{"compound": "Si7C", "space_group": "No. 8", "method": "MACE-MPA-0 (machine-learned potential)", "volume [Å³ per atom]": 17.7}
{"compound": "Ga4AlP5", "space_group": "No. 44", "system": "(010) plane strained biaxially by -0.5%", "method": "DFT (PBE)", "remark": "doubtful", "electron effective mass [electron masses]": 0.34}
{"compound": "MgHgSeTe", "space_group": "P3m1", "method": "SevenNet-0 (machine-learned potential)", "elastic constant C44 [GPa]": 10.59, "Poisson's ratio (Hill average)": 0.382, "longitudinal speed of sound in a polycrystal [km/s]": 3.048, "transverse speed of sound in a polycrystal [km/s]": 1.333, "elastic Debye temperature [K]": 140.7}
{"compound": "O3-potassium chromium disulfide", "system": "using the KTiS2 cell parameters", "method": "DFT (PBE)", "largest spin moment on one atom [μB]": 2.957, "lab value": "unstrained KCrS2 (R-3m): ordered moment = 3.04 μB (powder, for Cr, neutron diffraction)"}
{"compound": "WMo6C7", "space_group": "No. 8", "method": "revPBE", "remark": "doubtful: it includes the strain energy of another functional's geometry", "formation energy [eV per atom]": -0.19}
{"compound": "InAl3", "space_group": "No. 187", "method": "WC", "lowest optical phonon at the zone centre (negative if imaginary) [cm⁻¹]": 30.71}
{"compound": "In2B2N3As", "space_group": "No. 8", "method": "rev-vdW-DF2", "formation energy [eV per atom]": 0.04}
{"compound": "Nb4RuAlC2", "space_group": "No. 164", "system": "strained +6.75% in shear between [0001] and [11-20]", "method": "DFT (r2SCAN)", "density of states within about 0.4 eV of the Fermi level [states/eV per atom]": 0.432, "energy relative to the unstrained cell [meV/atom]": 13.63, "shear stress [GPa]": 3.939}
{"compound": "Ti8Si5Ge3", "space_group": "No. 12", "method": "RPBE", "remark": "doubtful: it includes the strain energy of another functional's geometry", "formation energy [eV per atom]": -0.46}
{"compound": "FeCoB", "space_group": "No. 8", "system": "uniaxially strained by +1.6% along [010], zero transverse strain", "method": "DFT (PBEsol)", "mean distance to the nearest neighbour [Å]": 2.104, "shortest distance from B to its first shell of neighbours [Å]": 2.049, "longest distance from B to its first shell of neighbours [Å]": 2.162}
{"compound": "PbSn4Te5", "space_group": "I4/mmm", "method": "PET-OMat-S (machine-learned potential)", "formation energy [eV per atom]": -0.32}
{"compound": "Ga3AlAs4", "space_group": "No. 25", "method": "DFT (PBE)", "computed band gap [eV]": 0.52, "lab value": "Ga0.75Al0.25As (alloy, F-43m): band gap = 1.81 eV (film, 300 K, direct, reflectivity)"}
{"compound": "NaYNi4Si2", "space_group": "No. 187", "method": "PET-OMat-S (machine-learned potential)", "volume [Å³ per atom]": 16.6}
{"compound": "RuCoSi4", "space_group": "No. 166", "method": "WC", "density of states within about 0.2 eV of the Fermi level [states/eV per atom]": 0.343}
{"compound": "Li2BiNbO6", "space_group": "Amm2", "method": "DFT (PBEsol)", "formation energy [eV per atom]": -1.75}
{"compound": "In2PAs", "space_group": "No. 156", "method": "DFT (PBE)", "remark": "without LO-TO splitting", "highest zone-center phonon [cm⁻¹]": 308}
{"compound": "ScGe2SbS5", "space_group": "No. 156", "method": "LDA+SOC", "hole mass (harmonic mean over directions) [m_e]": 0.366}
{"compound": "rock salt sodium fluoride", "space_group": "No. 225", "method": "GW (G₀W₀@PBE)", "computed band gap [eV]": 10.84, "lab value": "band gap = 11.5 eV"}
{"compound": "SnSi7C8", "space_group": "No. 156", "method": "GFN1-xTB (tight binding)", "elastic constant C13 [GPa]": 83.46, "elastic constant C33 [GPa]": 429.9, "elastic constant C44 [GPa]": 101.5, "Poisson's ratio (Hill average)": 0.239, "Vickers hardness (empirical estimate) [GPa]": 19.18, "longitudinal speed of sound in a polycrystal [km/s]": 10.00}
{"compound": "InAlAsBi", "space_group": "No. 156", "method": "MACE-MPA-0 (machine-learned potential)", "shear modulus (Hill average) [GPa]": 10.84, "Young's modulus (Hill average) [GPa]": 29.79, "elastic constant C11 [GPa]": 46.82, "elastic constant C12 [GPa]": 31.33, "elastic constant C13 [GPa]": 33.37, "elastic constant C33 [GPa]": 76.64}
{"compound": "calcium difluoride", "space_group": "No. 26", "system": "strained +1.12% in shear between [100] and [010]", "method": "HSE06@PBE", "computed smallest direct gap [eV]": 8.961, "lab value": "unstrained CaF2 (fluorite, Fm-3m): smallest direct gap = 11.7 eV (single crystal, Γ15-Γ1 interband transition, above exciton peak, reflection spectra)"}
{"compound": "BaHgS2", "space_group": "R-3m", "method": "DFT (PBEsol)", "remark": "without LO-TO splitting", "highest zone-center phonon [cm⁻¹]": 371}
{"compound": "Fe4Co3Pd", "space_group": "No. 123", "method": "PET-OMat-S (machine-learned potential)", "volume [Å³ per atom]": 12.2}
{"compound": "gamma-dimagnesium silicate", "system": "-2.4% uniaxial strain parallel to [110]", "method": "DFT (PBEsol)", "remark": "without LO-TO splitting", "highest zone-center phonon [cm⁻¹]": 829, "lab value": "unstrained Mg2SiO4 (spinel, Fd-3m): highest zone-centre phonon = 837 cm⁻¹ (powder, micro-Raman)"}